Computed values

With SCAN, we obtain for TaWC2 (P4/mmm) (on the lattice of TaNbC2) a density of states within about 0.2 eV of the Fermi energy of 0.403 states/eV per atom and a mean carrier speed at the Fermi energy of 8.356 10⁵ m/s.

Calculations on cubic BaSnO3 (Pm-3m) (-1.5% uniaxial strain along [001], other dimensions held) with rigid-ion Morse (force field) yield a total energy per atom referenced to zero strain of 2.777 meV per atom and a uniaxial stress (+ tensile, − compressive) of -4.338 GPa.

Calculations on rhombohedral SnSSe (R3m) (at the lattice parameters of WSSe) with revTPSS yield a density of states within about 0.2 eV of the Fermi energy of 0.565 states/eV per atom and a mean carrier speed at the Fermi energy of 7.365 10⁵ m/s.

With rSCAN, we obtain for tetragonal Nb3MoCo12 (P4/mmm) a density of states within about 0.4 eV of the Fermi energy of 0.931 states/eV per atom.

With PBE+D3(BJ), we obtain for monoclinic PtSSe (C2/m) (biaxially strained by -1.6% in the (001) plane) a total energy per atom referenced to zero strain of 6.254 meV per atom and an average of the two in-plane principal stresses (tension taken as positive) of -3.490 GPa.

With GGA-PBE, we obtain for a 2D slab of germanium monosulfide (both in-plane lattice constants changed by +0.5%) a total energy per atom referenced to zero strain of 0.087 meV per atom and an average in-plane stress (tensile positive) of 0.234 N/m.

Calculations on rhombohedral InGaO3 (R32) with LDA yield an atomic volume of 10.9 Å³ per atom. In experiments on InGaO3 (P63/mmc), the volume is 11.42 Å³/atom (diffraction).

With LDA, we obtain for monoclinic PtPdGeSi (Pm) (+2.4% axial strain in the [100] direction) a density of states within about 0.2 eV of the Fermi energy of 0.282 states/eV per atom.

With r²SCAN, we obtain for FeSi-type RuSi (P213) an atomic volume of 13.0 Å³ per atom.

With MACE-MPA-0 (machine-learned potential), we obtain for Fe3NiB4 (Cm) an atomic volume of 7.8 Å³ per atom.

With MACE-MPA-0 (machine-learned potential), we obtain for orthorhombic ZrTi3Si4 (Pmm2) a ΔH_f of -0.54 eV/atom.

Calculations on rhombohedral ScAlN2 (R-3m) (biaxially strained by +0.5% in the (10-10) plane) with GGA-PBEsol yield a harmonic mean of the directional hole effective masses of 0.485 m_e, a total energy per atom referenced to zero strain of 0.701 meV per atom and an average of the two in-plane principal stresses (tension taken as positive) of 2.525 GPa.

With rigid-ion Morse (force field), we obtain for cubic barium titanate (biaxially strained by -2% in the (111) plane) a total energy per atom referenced to zero strain of 12.80 meV per atom and an average of the two in-plane principal stresses (tension taken as positive) of -8.298 GPa.

Calculations on collapsed tetragonal Ca122 with SevenNet-0 (machine-learned potential) yield an atomic volume of 16.7 Å³ per atom.

With PET-OMAD-S (machine-learned potential), we obtain for a sheet of SnGeTe2 an in-plane ⟨Y_2D⟩ of 30.82 N/m.

With GGA-PBEsol, we obtain for Co (Fm-3m) (remark: doubtful) a C11 of 347.7 GPa and a C12 of 205.6 GPa. In experiments on it, the C11 is 225 GPa (298 K) and the C12 is 160 GPa (298 K).

Calculations on orthorhombic Ba2SrSn3O9 (Cmmm) with MACE-MPA-0+D3(BJ) (machine-learned potential) (remark: without LO-TO splitting) yield a maximum zone-center phonon frequency (no LO-TO splitting) of 723 cm⁻¹.

With MACE-MPA-0 (machine-learned potential), we obtain for MgGeO2 (P4/nmm) (remark: doubtful: it includes the strain energy of another functional's geometry) a ΔH_f of -1.82 eV/atom.

With LDA, we obtain for tetragonal Ce2Sb (I4/mmm) a magnetization M of 0.41 μB per atom.

With PET-OMat-S (machine-learned potential), we obtain for A15 vanadium-gallium (Pm-3n) (biaxially strained by +1% in the (001) plane) a total energy per atom referenced to zero strain of 0.450 meV per atom and an average of the two in-plane principal stresses (tension taken as positive) of 0.885 GPa.

Calculations on hexagonal tantalum nitride (P-62m) (+1.6% axial strain in the [0001] direction) with GGA-PBEsol yield a lattice parameter a of 5.166 Å, a cell length c of 2.943 Å, a crystal density of 14.28 g/cm^3, a ⟨d_NN⟩ of 2.079 Å, a shortest Ta–X distance (X in the first shell) of 2.036 Å and a maximum distance from Ta to its first-shell neighbors of 2.166 Å. Experiment gives unstrained TaN (ε, hexagonal, P-62m) a = 5.191, c = 2.906 Å and a density of 13800 kg/m³, or 13.8 g/cm³.

With MACE-MPA-0 (machine-learned potential), we obtain for tetragonal TaZrN2 (P4/mmm) a ΔH_f of -1.31 eV/atom.

Calculations on orthorhombic CoPtPdNi (Cmmm) with PET-OMat-S (machine-learned potential) yield a bulk modulus K of 180 GPa.

With rev-vdW-DF2, we obtain for tetragonal barium oxide (P4/nmm) (at the lattice parameters of PbO) (remark: doubtful) a harmonic mean of the directional hole effective masses of 1.523 m_e.